DFT results

cubic AgLiS in #216; HSE06; volume per atom 18 Å³/atom
ThBC in Cmcm; r²SCAN; volume per atom 15 Å³/atom
NbP2 in C2/m; r²SCAN+rVV10; volume per atom 16 Å³/atom
tetragonal LaVO4 in I41/amd; r²SCAN; volume per atom 15 Å³/atom; vs observed: LaVO4 (P21/c): volume = 13.91 Å³/atom (diffraction)
rock-salt YN in Fm-3m; r²SCAN+rVV10; volume per atom 15 Å³/atom; vs observed: volume = 14.65 Å³/atom (diffraction)
triclinic CrCuF$_6$ in #2; HSE06; volume per atom 13 Å³/atom
SrPd2Al2 in I4/mmm; PBEsol; volume per atom 20 Å³/atom
tetragonal thallium tetrafluoroaluminate (TlAlF$_4$) in #140; HSE06; volume per atom 14 Å³/atom; vs observed: volume = 14.11 Å³/atom (diffraction)
tetragonal In$_4$K in #139; r²SCAN; volume per atom 30 Å³/atom
tetragonal Rh$_2$Ru$_2$Lu$_5$La$_2$ in #139; r²SCAN; volume per atom 23 Å³/atom
monoclinic AlLiS$_4$ in #14; r²SCAN; volume per atom 17 Å³/atom
cubic PbBaLi$_2$ in #216; r²SCAN; volume per atom 31 Å³/atom
tetragonal ThPoO$_4$ in #88; r²SCAN; volume per atom 14 Å³/atom
BaHoFe2O5 in P4/mmm; PBEsol; volume per atom 12 Å³/atom; vs observed: volume = 12.95 Å³/atom (diffraction)
CoSb2O6 in P-31m; r²SCAN+U; volume per atom 12 Å³/atom; vs observed: CoSb2O6 (P42/mnm): volume = 11.14 Å³/atom (diffraction)
rhombohedral Mg$_4$As$_2$Se in #166; r²SCAN+rVV10; volume per atom 21 Å³/atom
trigonal KGe$_3$P in #156; r²SCAN; volume per atom 25 Å³/atom
ThSe in Fm-3m; r²SCAN; volume per atom 26 Å³/atom; vs observed: volume = 25.35 Å³/atom (diffraction)
trigonal dibismuth tritelluride (Bi$_2$Te$_3$) in #164; r²SCAN+D4; volume per atom 36 Å³/atom; vs observed: Bi2Te3 (R-3m): volume = 33.95 Å³/atom (diffraction)
MgBr2 in P-3m1; optB86b-vdW; volume per atom 27 Å³/atom
monoclinic GaPN$_2$ in #9; HSE06; volume per atom 13 Å³/atom
rhombohedral Cd$_2$PtLi$_2$ in #166; r²SCAN; volume per atom 17 Å³/atom
monoclinic TaScC$_2$ in #12; r²SCAN; volume per atom 12 Å³/atom
orthorhombic GaYC in #63; r²SCAN; volume per atom 16 Å³/atom
orthorhombic GaScH in #63; r²SCAN; volume per atom 13 Å³/atom
tetragonal ScRbCl$_2$F$_2$ in #123; r²SCAN; volume per atom 23 Å³/atom
cubic AgTlCs$_2$Cl$_6$; r²SCAN+rVV10; volume per atom 29 Å³/atom
monoclinic sodium azanide (NaNH$_2$) in #12; r²SCAN+rVV10; volume per atom 9 Å³/atom; vs observed: NaNH2 (Fddd): volume = 11.79 Å³/atom (diffraction)
rhombohedral Ti$_3$Bi$_2$As$_2$O$_{12}$ in #146; r²SCAN; volume per atom 13 Å³/atom
cubic RhSrH$_3$ in #221; PBEsol; volume per atom 10 Å³/atom
Zr2ReAl in F-43m; r²SCAN; volume per atom 18 Å³/atom
tetragonal Ir$_2$Rh in #139; PBE; volume per atom 14 Å³/atom